First-principles data

Formula & Space group & Case & Theory & Remark & Result & experiment \\
\hline
Ge1 Hf1 O8 Ti2 & Pmmm & - & AM05 & - & calculated lowest direct band-gap energy E_dir 1.306 eV & - \\
Br1 H1 I1 La1 & R3m & under 2 GPa pressure & rVV10 & - & mean atomic volume 26.3 Å³ per atom & - \\
PbHgS2 & P3m1 & - & DFT (LDA) & - & mean atomic volume 28.3 Å³ per atom & - \\
PbSnZn2Te4 & C2/m & - & DFT-PBEsol & - & frequency of the lowest Γ-point optical mode (negative values denote imaginary frequencies) 32.50 1/cm & - \\
Ni3Sn & P63/mmc & +1.6% biaxial strain in the (0001) plane, other dimensions held & PET-OMAD-S (machine-learned potential) & without LO-TO splitting & ω_max(Γ) 262 1/cm & - \\
xenotime-type LuPO4 & - & under 8 GPa pressure & PET-MAD-S 1.6+D3(BJ) (machine-learned potential) & - & mean atomic volume 10.8 Å³ per atom & LuPO4 (I41/amd) at ambient pressure: volume 11.44 Å³/atom (298 K, diffraction) \\
As3 Be1 Cd1 Sb1 Sn2 & Cm & - & DFT (r2SCAN) & - & theoretical density 5.524 g/cm3; nearest-neighbor distance averaged over all atoms 2.428 Å; lattice parameter a 8.508 Å; unit cell dimension b 8.517 Å; lattice constant c 7.202 Å; conventional unit cell angle β 125.6 degrees & - \\
N1 Nb1 O2 Sr1 & I4cm & +0.5% strain applied along the [110] axis & r2SCAN0 & - & calculated band-gap energy 3.75 eV & unstrained N1 Nb1 O2 Sr1 (perovskite): optical gap 1.8 eV (powder, approximate value) \\